| Formula | Symmetry | System | Method | Remark | Result | experimental value |
|---|---|---|---|---|---|---|
| Nb-Mo-Co compound Nb₃MoCo₁₂ | P4/mmm | - | revPBE | doubtful: it includes the strain energy of another functional's geometry | formation energy from the elements -0.12 eV per atom | - |
| ZrHfO4 | Cmmm | - | AM05 | - | calculated band gap E_g 3.65 eV | - |
| Mo2RhPt | Pmm2 | +0.8% biaxial strain in the (100) plane | MACE-MPA-0 (machine-learned potential) | - | strain energy 2.433 meV atom⁻¹; average in-plane normal stress (+ tensile, − compressive) 3.234 GPa | - |
| Pd₂Ir₂Si₃Ge | Pm | - | PET-OMat-S (machine-learned potential) | - | K_0 175 GPa | - |
| InGaS₂ (indium gallium sulfide) | P3̄m1 | -0.75% biaxial strain in the (0001) plane | PBE+D3(BJ) | without LO-TO splitting | ω_max(Γ) 328 cm^-1 | - |
| Pb₂Bi₂Se₅ (lead bismuth selenide) | P3̄m1 | -2% biaxial strain in the (0001) plane | HSE06@PBE | - | calculated lowest direct band-gap energy E_dir 0.831 eV | - |
| GaSc₃N₄ (gallium scandium nitride) | Cm | - | PET-OMat-S (machine-learned potential) | - | volume 13.2 Å³/atom | - |
| WSiC₂ | P6₃mc | - | LDA | - | formation energy from the elements 0.30 eV per atom | - |
| Ga5AlN6 | P3m1 | -1.2% biaxial strain in the (10-10) plane | SevenNet-0 (machine-learned potential) | - | strain energy 3.504 meV atom⁻¹; average in-plane normal stress (+ tensile, − compressive) -4.091 GPa | - |
| HfSiO₄ | I4₁md | - | GGA-PBEsol | - | formation energy from the elements -3.07 eV per atom | HfSiO4 (I41/amd): formation enthalpy -2050 kJ/mol (powder, 298 K, drop solution calorimetry) |
| CoCr₃S₄Br₄ | - | sheet, -1.2% uniaxial strain along a shortest lattice vector | HSE | - | EA 5.60 eV | - |
| hcp Mg | P6₃/mmc | - | PET-OMat-S (machine-learned potential) | without LO-TO splitting | ω_max(Γ) 245 cm^-1 | highest zone-centre phonon 7.23 THz (hcp, 290 K, Γ3+ mode, from force-constant fit to measured phonon data) |